DFT results

TiS2 (R-3m), interstitial Be by the study of a defect (r2SCAN+rVV10, against HSE06's band edges) => E$_f$(defect) at E$_F$ = (E$_V$ + E$_C$)/2 for the most favorable chemical potentials 1.47 eV, interstitial formation energy at mid-gap (elemental reference) -0.81 eV
lanthanum platinum silicide LaPtSi$_2$ (Cmcm, no. 63), (150) facet by r²SCAN => surface energy per unit area 1.3 J/m²
BiMg16In7P8N32 (Cm) by r2SCANh => total magnetic moment per atom 0.0 μB/atom
ordered ZnSe$_{0.2}$S$_{0.8}$ (I$\bar{4}$, no. 82), (210) facet by r²SCAN => surface energy per unit area 0.5 J/m²
vanadium cobalt boride VCo$_2$B$_4$ (Immm, no. 71), (112) facet by RPBE => E$_{ad}$ of H using RPBE -0.36 eV, ΔE_OH* (RPBE) -0.42 eV, RPBE adsorption energy of H relative to that of OH 0.06 eV
silver hafnium fluoride Ag$_3$HfF$_7$ (Cm, no. 8) by r²SCAN => r2SCAN high-frequency relative permittivity 2.99
Ca$_4$Sb$_2$Te (Fd$\bar{3}$m, no. 227), (111) facet by r2SCAN+rVV10 => surface energy per unit area 0.7 J/m²
ordered GeTe$_{0.75}$S$_{0.25}$ (P2/c, no. 13) by r2SCANh => formation energy from the elements 0.0 eV atom⁻¹
intermetallic NaAu$_2$Al$_2$ (P4/nmm, no. 129), (103) facet by r²SCAN => surface energy per unit area 0.8 J/m²
CoTeO$_3$ (Pnma, no. 62) by HSE06 => highest magnetic moment on any atom 2.63 Bohr magnetons, saturation magnetization 0.00 T, energy change from FM to the most stable non-FM ordering -10 meV per magnetic atom
ilmenite NaBiO$_3$ (R$\bar{3}$, no. 148) by r2SCAN+rVV10 => atomic volume 14 Å³ per atom [experimental value: volume = 14.30 Å³/atom (diffraction)]
pyrochlore Ca$_2$Ta$_2$O$_7$, interstitial Ga atom (Ga$_\text{i}$) by the study of a defect (r2SCAN, against HSE06's band edges) => E$_f$(defect) at E$_F$ = (E$_V$ + E$_C$)/2 for the most favorable chemical potentials 1.58 eV, interstitial formation energy at mid-gap (elemental reference) 1.58 eV
yttrium silver telluride Y$_2$AgTe (Cmcm, no. 63) by r2SCAN+rVV10 => theoretical energy gap 0.0 eV
Ba$_2$GeSe$_4$ (P2$_1$/m, no. 11) by r²SCAN => ρ 4.98 g cm⁻³, E$_{compound}$ − E$_{competing}$ phases -42 meV/atom, cohesive energy per atom 4.18 eV atom⁻¹
ordered ZnTe$_{0.25}$S$_{0.75}$ (P$\bar{4}$3m, no. 215), (331) facet by r²SCAN => surface energy per unit area 0.5 J/m²
thorium tantalum oxide ThTa$_2$O$_7$ (C2/m, no. 12) by r²SCAN => rigidity modulus 58 GPa, modulus of elasticity 158 GPa
TiTaC (P3m1) by r²SCAN => formation energy from the elements -0.7 eV atom⁻¹
Ca(SCN)$_2$ (C2/c, no. 15), S-site P (PS) by r2SCAN+rVV10, against HSE06's band edges => min(E$_T$ − E$_V$, E$_C$ − E$_T$) for the deepest defect level 2.18 eV, donor ionization energy ΔE$_D$ from the conduction band edge 3.54 eV, dopant acceptor ionization energy E$_A$ − E$_V$ 2.18 eV
Bi16FeGe16Te47 (P1) by r2SCAN+rVV10 => formation energy from the elements -0.1 eV atom⁻¹
ErWC2 (Pnma), (103) surface by r²SCAN => E$_{vac}$ − E$_F$ 3.5 eV
PbZn15O16 (Cm) by B3LYP => theoretical energy gap 2.6 eV
MgBeTe2 (I-42d) by DD-r2SCANH with spin-orbit coupling => theoretical energy gap 3.0 eV
bismuth ruthenium oxide Bi$_4$Ru$_6$O$_{19}$ (P1, no. 1) by r²SCAN => K$_0$ 81 GPa
strontium phosphide Sr$_3$P$_2$ (R$\bar{3}$, no. 148) by HSE06 => atomic volume 36 Å³ per atom
CdSiP2 (I-42d) by HSE06 => minimum swap energy ΔE$_{swap}$ over pairs of unlike atoms 2.23 eV
tetragonal YMn₂Ge₂ (yttrium manganese germanide) (I4/mmm, tetragonal) by r²SCAN => atomic volume 18 Å³ per atom
intermetallic SrPdBi$_2$ (Immm, no. 71) by r2SCAN+rVV10 => ρ 8.96 g cm⁻³, E$_{compound}$ − E$_{competing}$ phases 38 meV/atom, cohesive energy per atom 3.49 eV atom⁻¹, D(E$_F$) 0.45 per eV per atom
ScGeSe (P4/nmm, no. 129) by r²SCAN => K$_0$ 84 GPa
palladium arsenide Pd$_3$As (I$\bar{4}$, no. 82) by r²SCAN => total magnetic moment per atom 0.0 μB/atom
scandium silver telluride Sc$_2$AgTe (Cmcm, no. 63) by r²SCAN => total magnetic moment per atom 0.0 μB/atom
intermetallic La$_3$Al$_2$Sn$_2$ (Immm, no. 71) by r²SCAN => total magnetic moment per atom 0.0 μB/atom
vanadium germanide V$_{11}$Ge$_8$ (Pnma, no. 62), (100) facet by RPBE => E$_{ad}$ of H using RPBE -0.74 eV, E$_{ad}$ of S using RPBE -2.39 eV, RPBE adsorption energy of H relative to that of S 1.65 eV